Fr<sub>4</sub>TeO<sub>5</sub> (space group #79), vanadium substitutional on tellurium, 1 out of 4
functional: DFT (r2SCAN)
net spin magnetisation per cell: 1 μ_B

Zr2FeSi2 (space group C2/m), (010) surface, 7.7 Å film
functional: SevenNet-0 (machine-learned potential)
E<sub>surf</sub>: 2.14 J/m²

molybdenum carbide (Mo<sub>2</sub>C) (space group #60), (110) surface, film 3.7 angstroms in thickness
functional: HISS
computed band gap: 0.00 eV
measured: bulk Mo2C (Pbcn): band gap 0 eV (a metal, no gap)

Cu-Pd-Sn compound Cu<sub>2</sub>PdSn (space group #31), neutral tin-site vacancy (V<sub>Sn</sub>), supercell of 32 atoms
functional: DFT (r2SCAN)
near-Fermi-level density of states (DOS, window half-width ≈ 0.4 eV): 0.352 states/eV per atom